Computed values

| formula | symmetry | case | method | remark | result | observed |
|---|---|---|---|---|---|---|
| ZnGa2S4 | P-42m | - | r2SCAN+rVV10 | - | total magnetic moment per atom 0.00 μB/atom | - |
| Ta2V2C3 | R-3m | (0001) surface | DFT (r2SCAN) | - | electron work function 4.41 eV | - |
| Sr3LaZnRuO8 (010) | Amm2 | - | HSE06, as a correction to r2SCAN+rVV10 | a learned potential puts a cut that couldn't be used 0.14 J/m² lower; the crystal distorts in a learned potential | HSE06 ionization potential 6.07 eV; EA (HSE06, most stable surface) 3.50 eV | - |
| Zr3Ir | I-42m | - | DFT (r2SCAN) | - | highest magnetic moment on any atom 0.14 μ_B; magnetization 0.03 T; abs((N_↑ − N_↓)/(N_↑ + N_↓)) at E_F 8 %; energy gain of the FM state over the most stable alternative spin configuration 5 meV per magnetic atom | - |
| Lu2TiO5 | Cmcm | - | DFT (r2SCAN) | - | mass density 7.15 g/cc; signed distance to the hull of all other phases (positive above) 64 meV atom⁻¹; cohesive energy 7.08 eV per atom | - |
| Cs2SCl6 | Fm-3m | - | r2SCAN+rVV10 | - | shear modulus of elasticity 9 GPa; Young modulus 22 GPa | - |
| KSmSe2 | R-3m | - | r2SCAN+rVV10 | - | incompressibility 41 GPa | - |
| HfNi2Si2 | I4/mmm | (103) surface | RPBE | - | E_ad of C using RPBE 2.45 eV | - |
| Pm16CrSe7O48 | P-1 | - | DFT (r2SCAN) | 4f moments left out | total magnetic moment per atom 0.00 μB/atom | - |
| CaSnN2 | Pna21 | - | hybrid DFT (HSE06) | - | calculated band gap 2.49 eV | CaSnN2 (R-3m): band gap = 2.3 eV (UV-vis diffuse reflectance) |
| ordered GeTe0.25S0.75 | P-1 | - | r2SCAN+D4 | - | calculated band gap E_g of an isolated single layer 1.73 eV | - |
| NdCo2B2 (001) | I4/mmm | spin polarization neglected | DFT (r2SCAN) | - | electron work function 2.00 eV | - |
| NaIrB (001) | Fmmm | - | BEEF-vdW, on RPBE's structures | - | energy of adsorption E_ad of hydrogen at the BEEF-vdW level -0.33 eV; CO adsorption energy (BEEF-vdW) -0.90 eV; BEEF-vdW adsorption energy of H relative to that of CO 0.57 eV | - |
| Mn2Fe3Ge (114) | I41/amd | - | DFT (r2SCAN) | - | surface energy per unit area 1.84 J m-2 | - |
| Eu2H5 | I41/amd | - | DFT (r2SCAN) | - | highest magnetic moment on any atom 6.35 μ_B; magnetization 1.87 T; abs((N_↑ − N_↓)/(N_↑ + N_↓)) at E_F 100 %; energy gain of the FM state over the most stable alternative spin configuration 17 meV per magnetic atom | - |
| Mg3In2S6 | C2 | - | DFT (r2SCAN) | - | calculated smallest direct band-gap energy E_g,dir 1.91 eV | - |
| K2Ga4O7 | C2/c | - | r2SCAN+rVV10 | - | calculated smallest direct band-gap energy E_g,dir 3.18 eV | - |
| CaMgZnP2 | P3m1 | - | the study of doping limits (r2SCAN, against HSE06's band edges) | - | p-type pinning energy relative to the VBM -0.29 eV; E_C − E_F at the n-type doping limit 0.25 eV | - |
| Hf3ZnN | Cmcm | (011) surface | r2SCAN+rVV10 | - | electron work function 3.82 eV | - |
| Ca2Ir2Cu | C2/c | - | DFT (r2SCAN) | - | heat of formation -0.33 eV per atom | - |
| I-Cu2MoS4 | - | Va_S | the study of a defect in HSE06 (with r2SCAN+rVV10's lattice and size correction) | - | HSE06 energy separation between the deepest anion vacancy level and the nearer band edge 0.38 eV; HSE06 donor ionization energy 1.60 eV | - |
| ordered Mg0.8Zn0.2O | C2/m | - | hybrid DFT (HSE06) | - | calculated smallest direct band-gap energy E_g,dir 5.76 eV | - |
| matlockite-type NdOCl (001) | - | - | r2SCAN+rVV10 | - | surface energy per unit area 0.41 J m-2 | - |
| CuP2 (100) | P21/c | - | r2SCAN+rVV10 | - | ionisation energy 4.24 eV | - |